Q: What does rVV10 give for TiPt₃TeSe₇ in Cm?
A: The mean atomic volume is 23.2 Å³/atom.

Q: What does LDA give for Pd₂Si in P6̄2m?
A: The mean atomic volume is 13.5 Å³/atom.
When it is measured, the volume is 13.94 Å³/atom (diffraction).

Q: What does PBEsol give for Zn₅Sc₆Si in Cmmm?
A: The mean atomic volume is 17.8 Å³/atom.

Task: estimate the WC result for CdNaAs in F4̄3m.
Answer: mean atomic volume 23.2 Å³/atom
In experiments on CdNaAs (Pnma), the volume is 22.71 Å³/atom (diffraction).

Task: estimate the PBEsol result for NiCoGeSi in Pmm2.
Answer: mean atomic volume 11.8 Å³/atom

Task: estimate the HSE12 result for Ni₄Pd₆RuFe in C2/m.
Answer: mean atomic volume 14.0 Å³/atom

Q: What does PBEsol give for Ni₂Ru₅ in R3̄m?
A: The mean atomic volume is 12.7 Å³/atom.

Task: estimate the MACE-MPA-0 (machine-learned potential) result for Rb2K2CdP2 in R-3m.
Answer: mean atomic volume 38.8 Å³/atom